DFT results

cinnabar HgTe, uniaxial strain ∥ [0001]: -2.4% by r²SCAN -> mean atomic volume 33 Å³/atom; vs experiment: unstrained HgTe (F-43m): volume 34.01 Å³/atom (diffraction)
MgIn<sub>2</sub>HfO<sub>6</sub> (R-3) by HSE -> theoretical E<sub>gap</sub> 4.2 eV
Fe7Pd9 (I4/mmm), +1% biaxial strain in the (110) plane by HSE (remark: not the ground state) -> theoretical E<sub>gap</sub> 0.0 eV
BaLaMn<sub>2</sub>S<sub>5</sub> (P4/mmm), biaxially strained by -1.5% in the (001) plane by PBEsol+DMFT -> maximum long-time d-shell magnetic moment in the paramagnetic phase 3.804 μB, largest equal-time local magnetic moment of any d shell 3.937 μB
Sn<sub>3</sub>P<sub>4</sub> (P-43m), biaxially strained by -0.8% in the (111) plane by HSE -> mean atomic volume 25 Å³/atom
Mn<sub>2</sub>Fe<sub>4</sub>PdNi<sub>5</sub> (Pmm2) by r²SCAN (remark: doubtful: it relaxed to a cell whose proportions differ from the given one's by over 8%) -> ΔE<sub>f</sub> -0.1 eV/atom
alpha-AgAlO<sub>2</sub> by GGA-PBEsol -> K<sub>0</sub> 171 GPa
BaCaZnSe3 (Cm) by MACE-MPA-0 (machine-learned potential) -> ΔE<sub>f</sub> -1.5 eV/atom
URhSi<sub>5</sub> (P4/mmm) by HSE -> ΔE<sub>f</sub> -0.3 eV/atom
Sr<sub>2</sub>FeTaO<sub>6</sub> (P4/mmm) by LAK -> magnetic moment per atom 0.5 μ_B/atom
Cs<sub>3</sub>NaSe<sub>4</sub> (Immm), keeping the Cs<sub>3</sub>NaTe<sub>4</sub> lattice by GGA-PBEsol -> electron band mass 0.49 m₀
MgGeBi2 (P4/mmm) by rSCAN (remark: doubtful: it includes the strain energy of another functional's geometry) -> ΔE<sub>f</sub> 0.2 eV/atom